| Crystal | Space group | Case | experiment | Functional | Remark | Result |
|---|---|---|---|---|---|---|
| Ag5FBr4 | I4/mmm | - | - | GFN1-xTB (tight binding) | - | mean electron effective mass 0.87 electron masses |
| NaRuFeP2 | C2 | - | - | r2SCAN | - | density 5.551 g/cm³; mean distance to the nearest neighbour 2.368 Å; lattice constant a 5.531 Å; lattice constant b 16.55 Å; lattice constant c 5.488 Å; β of the conventional cell 120.2 ° |
| C8H6I4 | P-1 | at 6 GPa | - | LDA | - | theoretical band gap 1.61 eV |
| BaNiPb2 | Cmcm | - | - | r2SCAN | without LO-TO splitting | highest zone-center phonon frequency 177 cm⁻¹ |
| rhodochrosite (MnCO3) | R-3c | - | volume = 10.29 Å³/atom (295 K, diffraction) | PBEsol | - | volume 10.0 Å³ per atom |
| C7H8N4Te | P2_1 | (010) plane strained biaxially by -3%, remaining dimensions unchanged | - | rVV10 | doubtful: the cell isn't fully relaxed | mean electron effective mass 3.82 electron masses |
| Ti2AuAg | Pmm2 | - | - | LDA | doubtful: it includes the strain energy of another functional's geometry | energy relative to the Pmma structure 109.8 meV/atom |
| Bi2RuFeO6 | P4/mmm | - | - | LDA | - | density of states within about 0.2 eV of the Fermi level 0.501 states/eV per atom; spin polarisation near the Fermi level -39.61 %; largest spin moment on one atom 3.292 μB |
| Sc2YAlN4 | Cm | - | - | PBEsol | without LO-TO splitting | highest zone-center phonon frequency 643 cm⁻¹ |
| Ca3W2O7 | I4/mmm | - | - | r2SCAN | doubtful | theoretical band gap 0.00 eV |
| Ru3RhAl4 | Cmmm | - | - | r2SCAN | - | density of states within about 0.2 eV of the Fermi level 0.595 states/eV per atom |
| Ge7C | Pmm2 | +1% biaxial strain in the (010) plane | - | OFR2 | - | density of states within about 0.2 eV of the Fermi level 0.062 states/eV per atom |